Calculated properties

With DD-r2SCANH with spin-orbit coupling, we obtain for ScI3 (scandium triiodide) (space group R-3) an excess of the least direct gap over the band gap by DD-r2SCANH of 0.32 eV.
With PBEsol, we obtain for BaV2P2 (space group I4/mmm) a formation energy of -0.90 eV per atom.
With r2SCAN, we obtain for Zr4Mn5Ni3 (space group Amm2) a magnetic moment of 0.62 μB per atom.
Calculations on Ba2BiAt (space group Fd-3m) with HSE06 yield a calculated least direct gap of 1.35 eV.
With r2SCAN+rVV10, we obtain for TlNbOBr4 (space group P4) a volume of 28.9 Å³ per atom.
Calculations on TiCo3B2 (space group P6/mmm) with r2SCAN yield a density of 7.10 g/cm³, an energy above competing phases of 189 meV/atom, a cohesive energy of 5.58 eV/atom and a states at Fermi level of 0.44 per eV per atom.
With r2SCAN+rVV10, we obtain for CsSrBi (space group Pnma) a shear modulus of 10.1 GPa and a Young's modulus of 25.9 GPa.
Calculations on orthorhombic distrontium silicide with r2SCAN yield a magnetic moment of 0.00 μB per atom.
Calculations on vacancy-ordered double perovskite rubidium hexachlorotitanate(IV) with PBE yield a volume of 30.0 Å³ per atom. Experimentally, Rb2TiCl6 (Fm-3m) has a volume of 27.13 Å³/atom (diffraction).
Calculations on Eu2MgH2O2 (space group I4/mmm) with r2SCAN+rVV10 yield a density of 6.26 g/cm³, an energy above competing phases of 82 meV/atom and a cohesive energy of 4.40 eV/atom.
With r2SCAN+U, we obtain for VO (vanadium(II) oxide) (space group P6_3/mmc) a largest atomic moment of 2.14 μB, a magnetisation of 0.00 T and a lead of parallel spins over the best other order of -405 meV per magnetic atom.
Calculations on Sr2MnRuO6 (space group P4/m) with r2SCAN yield a density of 6.08 g/cm³, an energy above competing phases of 14 meV/atom, a cohesive energy of 5.34 eV/atom and a states at Fermi level of 0.16 per eV per atom.
Calculations on ScMoI2Cl4 (space group Pmma) with r2SCAN+U yield a magnetic moment of 0.00 μB per atom.
Calculations on LaTi2Be9 (space group R-3m) with PBE yield a volume of 11.9 Å³ per atom.
Calculations on ReNF (space group Pca2_1) (spin-unpolarized) with r2SCAN yield a shear modulus of 84 GPa and a Young's modulus of 220 GPa.
With DD-r2SCANH with spin-orbit coupling, we obtain for KTaI3Cl3 (space group R3m) a calculated band gap of 2.48 eV.